rhombohedral Ca₃SrN₂F₂ (space group R3̄m) / HSE / S-wave velocity of the polycrystalline material 3.587 km s⁻¹ / Θ_D (elastic) 465.2 K
TaCuAl (space group P4/nmm) / BLYP (remark: doubtful: it includes the strain energy of another functional's geometry) / heat of formation -0.07 eV/atom
orthorhombic Sn₂Pb₂CdTe₅ (space group Imm2) / SevenNet-l3i5 (machine-learned potential) (remark: without LO-TO splitting) / ω_max(Γ) 118 cm-1
rhombohedral Mo₂TiSi₂C₅ (space group R3m), biaxially strained by +2% in the (0001) plane, cell otherwise fixed / GGA-PBEsol / lowest zone-centre optic mode frequency (negative when imaginary) 63.44 cm-1
tetragonal Al₃P₂Sb (space group P4̄m2) / PET-MAD-S 1.6 (machine-learned potential) / V/N 23.2 A^3/atom
PbSe2 (space group I4/mcm), +1.5% uniaxial strain along [100], other dimensions held / GGA-PBEsol (remark: without LO-TO splitting) / ω_max(Γ) 256 cm-1
cubic GaCo₂Zn (space group Fm3̄m) / SOGGA / heat of formation -0.24 eV/atom
tetragonal AgPdY₂ (space group P4/mmm) / optB88-vdW / V/N 22.7 A^3/atom
NbTiSi (space group P-62m) / rev-vdW-DF2 / V/N 15.9 A^3/atom
tetragonal Pb₃ZrLa₄O₄ (space group I4mm) / HSE / calculated E_g 0.00 eV
rhombohedral BiGaCdTe (space group R3m) / r²SCAN (remark: metallic, and in good metals electrons carry most of the heat; the lattice part leaves out scattering by electrons, so may be too high) / lowest zone-centre optic mode frequency (negative when imaginary) 30.10 cm-1 / average κ_L at 300 K 6.698 W m⁻¹ K⁻¹ / basal-plane (⊥ c) lattice thermal conductivity at T = 300 K 6.832 W m⁻¹ K⁻¹ / c-axis lattice thermal conductivity at 300 K 6.430 W m⁻¹ K⁻¹ / isotropic average of the lattice thermal conductivity tensor at 300 K in the absence of isotopic disorder 6.800 W m⁻¹ K⁻¹
tetragonal ScSF (space group P4/nmm) / GGA-PBEsol / V/N 13.4 A^3/atom
Ga3VO7 (space group R3m), +1% biaxial strain in the (11-20) plane / sX-LDA / calculated minimum direct band gap 4.975 eV
hexagonal dicobalt silicide (space group P6̄2m) / revTPSS / mean density of states in a window of roughly ±0.2 eV centred on E_F 0.603 states/eV per atom / spin polarization around the Fermi energy -40.76 % / maximum spin magnetic moment on a single atom 1.181 μ_B
Sc2BiAsO6 (space group R3m) / r²SCAN / lowest zone-centre optic mode frequency (negative when imaginary) 57.50 cm-1 / one-third of the trace of the high-frequency dielectric tensor 4.183 / directionally averaged long-wavelength refractive index 2.045
monoclinic Al₂MgSe₂S₂ (space group P2) / GGA-PBEsol / directionally averaged hole effective mass (harmonic mean) 1.090 m₀ / Hill-averaged shear modulus G_H 20.56 GPa / E_Hill 53.48 GPa / Γ-point frequency of the computational cell's topmost phonon branch 457.3 cm-1 / mixing energy relative to MgAl₂Se₄ and MgAl₂S₄ in the P4̄2m structure 2.318 meV per atom / Poisson's ratio (Voigt–Reuss–Hill average) 0.301
rhombohedral PbPtF₆ (space group R3̄), keeping the PdPbF₆ lattice / GGA-PBEsol / lowest zone-centre optic mode frequency (negative when imaginary) 85.92 cm-1 / one-third of the trace of the high-frequency dielectric tensor 3.250 / directionally averaged long-wavelength refractive index 1.803
BaSrAgBi (space group F-43m) / AM05 / heat of formation -0.61 eV/atom
L12 Co₃V / WC / mean density of states in a window of roughly ±0.4 eV centred on E_F 0.992 states/eV per atom
AuGaS2 (space group R-3m) / AFQMC / E_coh 3.620 eV/atom
monoclinic Ni₅CuB₆ (space group Cm) / r²SCAN / average of the 4 shortest interatomic distances from the Cu site 2.101 angstrom
rhombohedral TiW₄Ta₂ (space group R3̄m) / PET-OMat-S (machine-learned potential) / lowest zone-centre optic mode frequency (negative when imaginary) 113.3 cm-1
tetragonal NiNbTi (space group I4mm) / RPA@r2SCAN / heat of formation -0.17 eV/atom
Pd3TeS3Se2 (space group P3m1), on the lattice of Pt3TeS3Se2 / r2SCAN+D3(BJ) / lowest zone-centre optic mode frequency (negative when imaginary) 24.71 cm-1
orthorhombic Ag₄SrBaGe₂Si₂ (space group Amm2), +4.5% biaxial strain parallel to (001) / HSE / mean density of states in a window of roughly ±0.2 eV centred on E_F 0.323 states/eV per atom / mean in-plane normal stress in the tension-positive convention 3.920 GPa
tetragonal AlGa₂InSb₄ (space group I4̄2m) / r2SCAN+SOC / calculated minimum direct band gap 0.295 eV
Ir4P4Te3S (space group R3), -1.5% biaxial strain in the (0001) plane / HISS (remark: without LO-TO splitting) / ω_max(Γ) 446 cm-1
alpha-PbO2-type magnesium fluoride / PET-MAD-S 1.6+D3(BJ) (machine-learned potential) / average κ_L at 300 K 15.81 W m⁻¹ K⁻¹ / isotropic average of the lattice thermal conductivity tensor at 300 K in the absence of isotopic disorder 16.00 W m⁻¹ K⁻¹ [measured: MgF2 (P42/mnm): thermal conductivity 15 W/(m K) (293 K)]
8H-zinc sulfide / r²SCAN / V/N 19.6 A^3/atom [measured: volume 19.71 Å³/atom (8-layer polytype, diffraction)]
triclinic BiMgSbF₁₂ (space group P1), -1.5% biaxial strain parallel to (001) / r2SCAN+D3(BJ) (remark: without LO-TO splitting) / ω_max(Γ) 695 cm-1
tetragonal InTlSeCl₆ (space group I4̄) / PET-MAD-S 1.6 (machine-learned potential) / V/N 27.0 A^3/atom
trigonal SnAl₂Pd₉ (space group P3̄m1) / TM / heat of formation -0.57 eV/atom